Calculated properties

With HSE06, we obtain for Ruddlesden-Popper Ba2O4Zr a theoretical least direct gap of 4.79 eV.
Calculations on TlUO3 (thallium uranium oxide) [Pm-3m, no. 221] with HSE06 yield a theoretical least direct gap of 3.64 eV.
With HSE06, we obtain for 2H-molybdenum diselenide a theoretical least direct gap of 1.87 eV. Experimentally, it has a smallest direct gap of 1.69 eV (2H, single crystal, 77 K, A exciton series limit, E perpendicular to c, exciton absorption series).
With HSE06, we obtain for Sc6IrO12 (scandium iridium oxide) [R-3, no. 148] a theoretical least direct gap of 2.29 eV.
Calculations on Gd3RuO7 [Cmcm] with HSE06 yield a theoretical least direct gap of 2.34 eV.
Calculations on CaTi2SnO6 (calcium titanium tin oxide) [Pmc2_1, no. 26] with HSE06 yield a theoretical least direct gap of 2.70 eV.
Calculations on zinc-blende cobalt(II) oxide [F-43m, no. 216] with HSE06 yield a theoretical least direct gap of 2.51 eV.
With HSE06, we obtain for beta-sodium disulfide [P6_3/mmc, no. 194] a theoretical least direct gap of 2.35 eV.
Calculations on Cs2ZrO3 [Cmcm] with HSE06 yield a theoretical least direct gap of 5.42 eV, a density of 5.13 g/cm³ and an energy above competing phases of -57 meV/atom. Measurements on it find a density of 5.2 g/cm³ (orthorhombic, theoretical (X-ray) density).
With r²SCAN, we obtain for Zn3CrN4 [Pmn21] a theoretical least direct gap of 1.71 eV.
Calculations on Li3SrCuN2 [Imma] with HSE06 yield a theoretical least direct gap of 1.33 eV and a theoretical band gap with spin-orbit coupling of 1.10 eV.
Calculations on MgBe2Te3 (magnesium beryllium telluride) [Cmc2_1, no. 36] with HSE06 yield a theoretical least direct gap of 3.37 eV.
With HSE06, we obtain for Al2As2K2O7 [P-3m1, no. 164] a theoretical least direct gap of 5.73 eV.
With HSE06, we obtain for Li4CdO3 (lithium cadmium oxide) [R-3m, no. 166] a theoretical least direct gap of 4.22 eV.
Calculations on AgPF6 [Fm-3m] with HSE06 yield a theoretical least direct gap of 5.47 eV.
With r2SCAN+U, we obtain for SrNi4O8 [R-3m] a theoretical least direct gap of 0.52 eV.
With HSE06, we obtain for Li2MnS4Si [I-4, no. 82] a theoretical least direct gap of 4.09 eV, a density of 2.32 g/cm³ and an energy above competing phases of 8 meV/atom.
Calculations on Ba2H3NO6 [P-62m, no. 189] with HSE06 yield a theoretical least direct gap of 4.38 eV.
With HSE06, we obtain for arsenic pentaselenide [P2_1/c, no. 14] a theoretical least direct gap of 2.27 eV.
Calculations on Cl2INY2 [C2/m, no. 12] with HSE06 yield a theoretical least direct gap of 2.89 eV and a theoretical band gap with spin-orbit coupling of 2.74 eV.
Calculations on NaLiV2O6 [C2/c] with HSE06 yield a theoretical least direct gap of 4.79 eV.
With HSE06, we obtain for CaHPO4 [P1] a theoretical least direct gap of 7.38 eV.
With HSE06, we obtain for O6Sr2TeZn [P2_1/c, no. 14] a theoretical least direct gap of 3.54 eV and a theoretical band gap with spin-orbit coupling of 3.55 eV. Experimentally, O6Sr2TeZn (C2/m) has a band gap of 4.14 eV (powder, 298 K, diffuse reflectance).
With HSE06, we obtain for monoclinic gadolinium niobate a theoretical least direct gap of 5.38 eV. As measured, it has a band gap of 4.93 eV (monoclinic fergusonite, powder, UV-vis diffuse reflectance).
With HSE06, we obtain for ZnSnAsP [I212121] a theoretical least direct gap of 1.20 eV.
With HSE06, we obtain for HISSr [P2_1/m, no. 11] a theoretical least direct gap of 4.60 eV.
Calculations on GeInO3 [P-31m, no. 162] with HSE06 yield a theoretical least direct gap of 3.03 eV.
With HSE06, we obtain for K2MgF4 [I4/mmm] a theoretical least direct gap of 8.99 eV.
Calculations on NaCuS2 (sodium copper sulfide) [P2_1/c, no. 14] with HSE06 yield a theoretical least direct gap of 2.16 eV.
With HSE06, we obtain for trirutile O6Ta2V a theoretical least direct gap of 1.63 eV, a density of 8.11 g/cm³ and an energy above competing phases of -45 meV/atom.
With HSE06, we obtain for K4ZnP2 (potassium zinc phosphide) [R-3m, no. 166] a theoretical least direct gap of 1.70 eV.
With HSE06, we obtain for BaLu2Te4 (barium lutetium telluride) [Pnma, no. 62] a theoretical least direct gap of 1.40 eV.